Within PBEsol, RuCrMo2N4 [No. 164] (P-3m1 ordering, 9% unlike pairs) is found to have a density of states within about 0.4 eV of the Fermi level of 0.680 states/eV per atom and an energy relative to the P-3m1 order with 18% unlike pairs of 83.30 meV/atom.
PdCo2Fe9 [No. 123] was studied in r²SCAN, where its lowest optical phonon at the zone centre (negative if imaginary) equals 130.9 cm⁻¹.
TaRbBr6 [No. 166] was studied in PBEsol, where its elastic constant C33 equals 28.54 GPa, its elastic constant C44 equals 6.55 GPa and its Poisson's ratio (Hill average) equals 0.348.
Within SOGGA, Al9CoRuMo [No. 146] is found to have a density of states within about 0.4 eV of the Fermi level of 0.383 states/eV per atom, a spin polarisation near the Fermi level of -34.83 % and a largest spin moment on one atom of 0.953 μB.
Within r²SCAN, PrSCl [No. 129] (shear strain of +2.4% between the [110] and [001] directions) is found to have a calculated band gap of 0.63 eV.
Ga4SbAs3 [No. 186] was studied in r²SCAN50, where its calculated band gap equals 3.08 eV. Measurements on GaAs0.75Sb0.25 (alloy, F-43m) find a band gap of 1.08 eV (film, 300 K, photoemission).
Within HSE06, Sn4SO7 [No. 146] (shear strain of +3% between the [0001] and [1-100] directions) is found to have a calculated smallest direct gap of 1.698 eV, an energy relative to the unstrained cell of 3.007 meV/atom and a shear stress of 2.658 GPa.
Within r²SCAN, CdCs2PH [No. 11] is found to have a mean distance from the P site to its 2 nearest neighbours of 2.528 Å.
K2O (potassium oxide) [No. 166] was studied in PBEsol, where its volume equals 25.8 Å³ per atom. In experiments on K2O (Fm-3m), the volume is 22.22 Å³/atom (diffraction).
Ga2Mn [No. 123] was studied in LDA, where its magnetic moment equals 0.31 μB per atom.
Bi2S3O10 [C2/c] was studied in MACE-MPA-0 (machine-learned potential), where its shear modulus (Hill average) equals 19.78 GPa, its Young's modulus (Hill average) equals 49.53 GPa, its Poisson's ratio (Hill average) equals 0.252, its longitudinal speed of sound in a polycrystal equals 3.450 km/s, its transverse speed of sound in a polycrystal equals 1.987 km/s and its elastic Debye temperature equals 267.0 K.
TiPt7 [I4/mmm] (+0.5% biaxial strain in the (001) plane) was studied in BEEF-vdW, where its density of states within about 0.2 eV of the Fermi level equals 0.963 states/eV per atom, its energy relative to the unstrained cell equals 0.586 meV/atom and its mean in-plane stress, positive in tension equals 1.283 GPa.
Within MGGAC, ZrSeTe [No. 156] (-1.2% (0001) biaxial strain) is found to have a density of states within about 0.2 eV of the Fermi level of 0.171 states/eV per atom.
Sc2GeO4 [No. 166] (at 3 GPa) was studied in r²SCAN, where its hole mass (harmonic mean over directions) equals 2.288 m_e.
monoclinic hafnium oxide (-2.25% (001) biaxial strain) was studied in mBJ (remark: doubtful), where its hole mass (harmonic mean over directions) equals 3.073 m_e.
Within PBEsol, SnAuSc [No. 189] is found to have a bulk modulus of 103 GPa.
Within PET-OMat-S (machine-learned potential), Ga2CdAu2La [No. 164] is found to have a volume of 21.6 Å³ per atom.
GaCu2AuS4 [No. 121] (+1% (001) biaxial strain) was studied in PET-OMat-S (machine-learned potential), where its volume equals 19.6 Å³ per atom.
Na2ZnSnSe4 [I-42m] (I-42m order with 33% unlike pairs) was studied in PBEsol, where its formation energy equals -0.67 eV per atom.
Al6N2P3As [No. 156] was studied in r²SCAN, where its lattice constant a equals 3.637 Å, its lattice constant c equals 17.99 Å, its density equals 2.883 g/cm³, its mean distance to the nearest neighbour equals 2.133 Å, its shortest distance from Al to its first shell of neighbours equals 1.878 Å and its longest distance from Al to its first shell of neighbours equals 2.440 Å.
YbFe2O4 [R-3m] was studied in PBEsol+SOC (remark: 4f moments left out), where its magnetic moment equals 1.15 μB per atom.
Mo4IrRhAl6 [P-3m1] was studied in PET-OMAD-S (machine-learned potential) (remark: without LO-TO splitting), where its highest zone-center phonon equals 581 cm⁻¹.
ScNbF8 [Amm2] was studied in rev-vdW-DF2, where its median energy of the optical transitions equals 9.069 eV.
Within PET-OMat-S (machine-learned potential), CuNb2Ti [No. 99] is found to have a formation energy of 0.02 eV per atom.